1. Sn4WC5 in P3m1: r2SCAN density of states within about 0.2 eV of the Fermi level 0.215 states/eV per atom
2. Al2Zr5B3 in R-3m: r2SCAN+D3(BJ)-ATM density of states within about 0.2 eV of the Fermi level 0.638 states/eV per atom
3. In2B2P3As in P3m1: SCAN density of states within about 0.2 eV of the Fermi level 0.277 states/eV per atom
4. AuNi2ZrHf in Cmmm, (001) biaxial strain, ε = -1%: PBEsol (remark: doubtful) density of states within about 0.2 eV of the Fermi level 0.599 states/eV per atom
5. TaNbRuCo3 in R3m, +1.6% biaxial strain in the (11-20) plane: r2SCAN density of states within about 0.2 eV of the Fermi level 0.934 states/eV per atom, spin polarisation near the Fermi level -3.73 %, largest spin moment on one atom 1.562 μB
6. ZnAg4Sr in P-6m2, (0001) biaxial strain, ε = +1%: PBEsol (remark: doubtful) density of states within about 0.2 eV of the Fermi level 0.447 states/eV per atom
7. Al6Mg2N in Fm-3m, in the unit cell of Mg2Sc6N: PBEsol density of states within about 0.2 eV of the Fermi level 0.430 states/eV per atom, elastic constant C11 -8.13 GPa, elastic constant C12 8.23 GPa, elastic constant C44 -1.68 GPa
8. Al5Ni3PtRu in P4mm: BLYP density of states within about 0.2 eV of the Fermi level 0.391 states/eV per atom
9. B4N2PSb in Cm, (100) biaxial strain, ε = -2%: LDA density of states within about 0.2 eV of the Fermi level 0.114 states/eV per atom
10. ScAuGa in P-62m: HSE06 density of states within about 0.2 eV of the Fermi level 0.178 states/eV per atom
11. AlWO4 in Cmmm, +1.5% [010] uniaxial strain: r2SCAN density of states within about 0.2 eV of the Fermi level 0.165 states/eV per atom, energy relative to the unstrained cell 2.594 meV/atom, uniaxial stress, positive in tension 5.486 GPa
12. Ti4AuZn3 in P4/mmm: HISS+SOC density of states within about 0.2 eV of the Fermi level 0.603 states/eV per atom
13. RhMnAs in P-62m, up-up-down spin configuration: rMS-RPBEl density of states within about 0.2 eV of the Fermi level 0.718 states/eV per atom, spin polarisation near the Fermi level -8.88 %, largest spin moment on one atom 3.833 μB, energy relative to the parallel start 125.7 meV per Mn atom [experiment: RhMnAs (hexagonal Fe2P-type, P-62m): ordered moment = 3.55 μB (for Mn, 6 K, neutron diffraction)]
14. SnZrS2Se2, ultrathin sheet, biaxially strained in plane by +1%: PBEsol density of states within about 0.2 eV of the Fermi level 0.156 states/eV per atom, energy relative to the unstrained cell 1.695 meV/atom, mean in-plane stress, positive in tension 0.714 N/m
15. Pt2Nb in Immm: LDA density of states within about 0.2 eV of the Fermi level 0.551 states/eV per atom, mean Fermi velocity 6.123 10⁵ m/s
16. ZnFe5 in Cmmm: r2SCAN density of states within about 0.2 eV of the Fermi level 0.432 states/eV per atom, spin polarisation near the Fermi level -27.72 %, largest spin moment on one atom 2.717 μB
17. AlTi4C2Se in P-6m2: PBEsol density of states within about 0.2 eV of the Fermi level 0.259 states/eV per atom
18. CuSbF6 in Fm-3m: SCAN density of states within about 0.2 eV of the Fermi level 0.286 states/eV per atom, largest spin moment on one atom 0.144 μB
19. Fe5Co2Pd in I-4m2, +1.5% biaxial strain in the (001) plane, other dimensions held: r2SCAN density of states within about 0.2 eV of the Fermi level 0.704 states/eV per atom, spin polarisation near the Fermi level -63.22 %, largest spin moment on one atom 2.963 μB
20. Co2RuNi2Al5 in P4mm, -1.5% uniaxial strain along [001]: N12 density of states within about 0.2 eV of the Fermi level 0.467 states/eV per atom, spin polarisation near the Fermi level 6.03 %, largest spin moment on one atom 0.276 μB, energy relative to the unstrained cell 1.279 meV/atom, uniaxial stress, positive in tension -3.664 GPa
21. AuNi2Fe in R-3m, +1.5% biaxial (0001) strain at constant perpendicular cell length: PBEsol density of states within about 0.2 eV of the Fermi level 0.962 states/eV per atom, mean Fermi velocity 3.460 10⁵ m/s, spin polarisation near the Fermi level -65.24 %, largest spin moment on one atom 2.759 μB, energy relative to the unstrained cell 7.005 meV/atom, mean in-plane stress, positive in tension 5.741 GPa
22. Ni2Zr3HfGe2Si2 in Cm, pressure: 10 GPa: r2SCAN density of states within about 0.2 eV of the Fermi level 0.526 states/eV per atom
23. Ga6MoNb in P4/mmm: OFR2 density of states within about 0.2 eV of the Fermi level 0.273 states/eV per atom, spin polarisation near the Fermi level 59.07 %, largest spin moment on one atom 0.706 μB
24. ZrNiGeAs in P4/nmm, [110], [001] shear strain component = +1.5%: PBEsol density of states within about 0.2 eV of the Fermi level 0.766 states/eV per atom, spin polarisation near the Fermi level -15.54 %, largest spin moment on one atom 0.115 μB, energy relative to the unstrained cell 1.084 meV/atom, shear stress 1.488 GPa
25. CrTi2 in I4/mmm, +3% biaxial (001) strain at constant perpendicular cell length: LDA density of states within about 0.2 eV of the Fermi level 1.796 states/eV per atom, mean Fermi velocity 2.351 10⁵ m/s, energy relative to the unstrained cell 24.05 meV/atom, mean in-plane stress, positive in tension 9.771 GPa
26. MoP2 in Cmc2_1, -0.75% [100] uniaxial strain: vdW-DF-cx density of states within about 0.2 eV of the Fermi level 0.163 states/eV per atom
27. ZnFe3 in Immm: PBEsol+SOC density of states within about 0.2 eV of the Fermi level 0.761 states/eV per atom, largest spin moment on one atom 2.239 μB, largest orbital moment on one atom, in size 0.054 μB, energy relative to the Fm-3m structure -20.04 meV/atom
28. RuZrTi2N4 in P-6m2, in the unit cell of Ti2MoRuN4: HISS density of states within about 0.2 eV of the Fermi level 0.563 states/eV per atom
29. IrMoO5 in Amm2, at 6 GPa: r2SCAN density of states within about 0.2 eV of the Fermi level 0.236 states/eV per atom
30. Sb2B2PAs3 in Cm: PBEsol density of states within about 0.2 eV of the Fermi level 0.196 states/eV per atom
31. CuCoPtSc in Pmmm: PBEsol+SOC density of states within about 0.2 eV of the Fermi level 0.908 states/eV per atom, largest spin moment on one atom 0.708 μB, largest orbital moment on one atom, in size 0.042 μB
32. B2 CoGa in Pm-3m, at 20 GPa: WC density of states within about 0.2 eV of the Fermi level 0.627 states/eV per atom, mean Fermi velocity 2.821 10⁵ m/s